Task: estimate the r2SCAN result for Y₄Ag₃Zn in P4/mmm.
Answer: cell volume per atom 23.5 Å³/atom

Q: What does r2SCAN give for Ca₂LaAu₃ in Cmmm?
A: The cell volume per atom is 24.6 Å³/atom.

Q: What does r2SCAN give for BaPt₂In₂ in I4/mmm?
A: The cell volume per atom is 24.3 Å³/atom.

Q: What does r²SCAN+rVV10 give for Fr2Cu2HfSe4 in C222?
A: The cell volume per atom is 28.7 Å³/atom.

Q: What does r²SCAN+rVV10 give for BaRhSb₂ in Cmcm?
A: The cell volume per atom is 27.0 Å³/atom.

Task: estimate the r²SCAN+rVV10 result for C₇H₁₀B₂O₅ in P1̄.
Answer: cell volume per atom 9.0 Å³/atom
Measurements on it find a volume of 9.50 Å³/atom (100 K, diffraction).

Q: What does r2SCAN give for CaMg₂ZnF₈ in Cmmm?
A: The cell volume per atom is 12.2 Å³/atom.

Task: estimate the r2SCAN result for Y2Ir2In in Immm.
Answer: cell volume per atom 21.5 Å³/atom